We ran r2SCAN+rVV10 on Na3TlI4 (I4/mmm) and found that its cell volume per atom is 35.7 Å³ per atom.
When PdInSn (F-43m) is calculated with r²SCAN, the cell volume per atom is 22.1 Å³ per atom.
We ran r2SCAN+rVV10 on SrRhGa (I4/mmm) and found that its cell volume per atom is 23.0 Å³ per atom.
When ZrCu2Zn (Fm-3m) is measured, the volume is 14.75 Å³/atom (diffraction). We ran r2SCAN+rVV10 on ZrCu₂Zn (Fm-3m) and found that its cell volume per atom is 14.4 Å³ per atom.
When ordered LiIn₀.₅Ga₀.₅S₂ (P2₁) is calculated with r²SCAN, the cell volume per atom is 21.4 Å³ per atom.
In experiments on Pr4O4Se3 (Amm2), the volume is 20.11 Å³/atom (293 K, diffraction). We ran r²SCAN on Pr₄O₄Se₃ (Amm2) and found that its cell volume per atom is 20.6 Å³ per atom.
When CuBe2O2F (P63/mmc) is calculated with r²SCAN, the cell volume per atom is 8.4 Å³ per atom.
When GdCu₂ (Imma) is calculated with r²SCAN, the cell volume per atom is 17.9 Å³ per atom.
When hafnium disulfide (P6₃mc) is calculated with r2SCAN+D4, the cell volume per atom is 23.1 Å³ per atom.
When Ta₂AlB₆ (P6/mmm) is calculated with r²SCAN, the cell volume per atom is 8.9 Å³ per atom.
We ran GGA-PBE on Sr₂PtAg (Amm2) and found that its cell volume per atom is 29.1 Å³ per atom.
We ran r²SCAN on TlPbLaF6 (Imm2) and found that its cell volume per atom is 18.0 Å³ per atom.